Calculated properties

compound, symmetry, case, functional, formation energy [eV per atom], measured
BiScO₄, P2/c, -, r2SCAN+rVV10, -2.2, -
Cs₂CaCl₄, I4/mmm, -, r2SCAN meta-GGA, -2.5, -
CuMgVO4, Cmcm, -, r2SCAN meta-GGA, -2.3, -
MoPd₇, C2/m, -, r2SCAN meta-GGA, -0.1, -
Cu₄In, Imma, -, r2SCAN meta-GGA, 0.0, -
Co2FeSe4, C2/m, -, r2SCAN+rVV10, -0.3, -
Zn7PdIn16O32, P-43m, -, r2SCANh, -1.7, -
TaW₇, P4/mmm, -, BEEF-vdW, -0.1, -
FeZrI₆, P3̄1c, -, r2SCAN+rVV10, -0.8, -
Mg₁₇HgAl₁₁, Cm, -, r2SCAN meta-GGA, 0.0, -
Hf₄N₃, R3m, -, OFR2, -1.6, -
BaLaAgSe₃, Cmcm, -, r2SCAN+rVV10, -1.9, -
O3-sodium chromite, R3̄m, -, r2SCAN+U, -2.3, "formation enthalpy -876.5 kJ/mol (298 K, Kubaschewski's thermochemical tables)"
Ta2CuGa3, P63/mmc, -, r2SCAN meta-GGA, -0.3, -
Ba₂AlGe₂, Immm, -, r2SCAN meta-GGA, -0.5, -
ScIn₇N₈, Cm, -, r2SCAN meta-GGA, -0.3, -
ZrSn₁₅O₃₂, Fmmm, -, B3LYP, -1.8, -
double perovskite Sr₂NdTaO₆, -, -, r2SCAN meta-GGA, -3.4, -
BiPt2O4, P-1, -, r2SCAN meta-GGA, -0.8, -
LaIn₃Al₈Sb₁₂, P1, -, HSEsol, -0.3, -
V₅B₆, Cmmm, -, r2SCAN+rVV10, -0.9, -
Mg₇Cd₁₆ZnSe₁₆S₈, Pm, -, HSEsol, -1.0, -
Ba3BiN, P63/mmc, -, r2SCANh, -1.1, -
Ba₈InRh₇F₄₀, P1̄, -, r2SCAN meta-GGA, -2.9, -
Ta₄Cu₃, P6/mmm, -, r2SCAN meta-GGA, 0.0, -
Ac₂MnO₅, Pnma, -, r2SCAN+rVV10, -3.2, -
HfCrSi, Pnma, spin-restricted, r2SCAN meta-GGA, -0.5, -
TeSe3O, P1, -, r2SCAN+rVV10, -0.2, -
beta-lithium phosphate, Pmn2₁, -, HSE06 hybrid DFT, -2.5, "formation enthalpy -2096 kJ/mol (powder, 298.15 K, evaluated thermochemical data)"
Cs₂CaH₄, I4/mmm, -, r2SCAN meta-GGA, -0.5, -
Sc₄Si₂N, Immm, -, r2SCAN meta-GGA, -1.0, -
ErGaF₆, Fm3̄m, -, r2SCAN+rVV10, -3.7, -